PET-OMAD-S (machine-learned potential) run on HfZrTi₂Si₈ [No. 8], (001) in-plane biaxial strain of +0.5% finished: volume = 15.1 Å³/atom
rSCAN run on MgCd₂HgTe₄ [No. 6] (remark: doubtful: it includes the strain energy of another functional's geometry) finished: formation energy = -0.58 eV/atom
SevenNet-0 (machine-learned potential) run on MgZnIn4N4F4 [F-43m] finished: longitudinal speed of sound in a polycrystal = 4.593 km/s, transverse speed of sound in a polycrystal = 2.125 km/s, elastic Debye temperature = 291.4 K
PET-OMat-S (machine-learned potential) run on MnPd₂Ni [No. 25] finished: lowest optical phonon at the zone centre (negative if imaginary) = 115.7 cm⁻¹
DFT-PBEsol run on KSbS2 [C2/c] finished: hole mass (harmonic mean over directions) = 0.808 m_e
DFT-PBE run on Pt₄CuAl₁₀ [No. 139], uniaxial strain ∥ [110]: -2.4% finished: volume = 17.1 Å³/atom
PET-OMat-S+D3(BJ) (machine-learned potential) run on Ti₂Sn₂S₇Se [No. 156] finished: formation energy = -0.91 eV/atom
DFT (r2SCAN) run on InAu₇O₄ [No. 12] finished: calculated band gap = 0.68 eV
DFT-PBE run on ZnAl₆SiN₈ [No. 6], (010) in-plane biaxial strain of +1.5% finished: static dielectric constant = 9.5
DFT-PBEsol run on Lu₄Bi₃P [No. 221] finished: calculated band gap = 0.00 eV
MACE-MPA-0 (machine-learned potential) run on Ga2NP [R3m] finished: volume = 16.2 Å³/atom
EAM (force field) run on PtPb₄ [No. 125], at 3 GPa (remark: doubtful: it relaxed to a cell whose proportions differ from the given one's by over 8%) finished: volume = 27.3 Å³/atom [lab value: PtPb4 (P4/nbm) at ambient pressure: volume = 26.55 Å³/atom (diffraction)]
DFT-PBEsol run on Li₂CuBr₃ [No. 164] (remark: without LO-TO splitting) finished: highest zone-center phonon = 356 cm-1
PET-OMat-S (machine-learned potential) run on Au₃CuSn₄ [No. 10] finished: lowest optical phonon at the zone centre (negative if imaginary) = 32.65 cm⁻¹
PBE+D3(BJ) run on niobium tetrachloride (NbCl₄) [No. 12] finished: lattice constant a = 11.74 Å, lattice constant b = 6.796 Å, lattice constant c = 8.191 Å, density = 3.195 g/cm³, mean distance to the nearest neighbour = 2.376 Å, β of the conventional cell = 131.7 ° [lab value: b = 6.838 Å (powder X-ray diffraction, on the paper's own axes), density = 3.23 g/cm³]
PBE+U run on Mn4BiB3O10 [Cm] finished: lattice constant a = 7.923 Å, lattice constant b = 15.78 Å, lattice constant c = 3.405 Å, β of the conventional cell = 100.2 °
DFT-PBEsol run on ordered Ga₀.₈Al₀.₂As [No. 82], (001) in-plane biaxial strain of -1.6% finished: lattice constant a = 8.852 Å, lattice constant c = 5.775 Å, density = 4.994 g/cm³, mean distance to the nearest neighbour = 2.448 Å, shortest distance from Ga to its first shell of neighbours = 2.450 Å, longest distance from Ga to its first shell of neighbours = 2.452 Å
PBE+D3(BJ) run on Ta₂Mo₂O₁₁ [No. 166], uniaxial strain ∥ [112̄0]: +1.5% finished: mean transverse strain = -0.672 %
PET-MAD-S 1.6 (machine-learned potential) run on CsBa [No. 12] finished: volume = 85.6 Å³/atom
DFT-PBEsol run on ordered Hf₀.₅Ti₀.₅N [No. 59], (001) in-plane biaxial strain of -1.5% finished: lattice constant a = 3.047 Å, lattice constant b = 4.306 Å, lattice constant c = 6.223 Å, density = 10.35 g/cm³, mean distance to the nearest neighbour = 2.129 Å, shortest distance from Ti to its first shell of neighbours = 2.105 Å
hybrid DFT (HSE06) run on CdNi₂Br₆, sheet finished: calculated band gap = 3.52 eV
DFT-PBEsol run on CoCu₃Al₃ [No. 160], (0001) in-plane biaxial strain of +2.4% finished: strain normal to the (0001) plane = -1.325 %
DFT-PBEsol run on Pd₃Ag₃Sn₂ [No. 25] finished: density of states within about 0.2 eV of the Fermi level = 0.398 states/eV per atom, shear modulus (Hill average) = 32.84 GPa, Young's modulus (Hill average) = 91.21 GPa, Poisson's ratio (Hill average) = 0.389, longitudinal speed of sound in a polycrystal = 4.067 km/s, transverse speed of sound in a polycrystal = 1.735 km/s
PBE0 run on Sc2TaNbO8 [I-4], -2% biaxial strain in the (001) plane finished: calculated smallest direct gap = 6.270 eV